Calculations on Sr2Fe2O5 [Fmmm, orthorhombic] with r²SCAN+U yield a mean atomic volume of 13.7 Å^3/atom. When Sr2Fe2O5 (Ima2) is measured, the volume is 13.57 Å³/atom (diffraction).

With r²SCAN+rVV10, we obtain for Zn2SnO4 [R-3, rhombohedral] a mean atomic volume of 12.8 Å^3/atom.

With r²SCAN+rVV10, we obtain for BiPS4 [Ibca, orthorhombic] a mean atomic volume of 23.9 Å^3/atom. In the lab, it shows a volume of 24.13 Å³/atom (diffraction).

With r²SCAN, we obtain for Ba2Pt5Ge3 [Ibam, orthorhombic] a mean atomic volume of 21.0 Å^3/atom.

With r²SCANh, we obtain for Mg16HfTi7O32 [C2, monoclinic] a mean atomic volume of 10.8 Å^3/atom.

With r²SCAN, we obtain for Bi3AuSe2 [P-3m1, trigonal] a mean atomic volume of 28.4 Å^3/atom.

With r²SCAN, we obtain for Co3Pt2Ga8 [Cmmm, orthorhombic] a mean atomic volume of 14.9 Å^3/atom.

Calculations on Li3MnGa4 [I4/mmm] with r²SCAN yield a mean atomic volume of 14.5 Å^3/atom.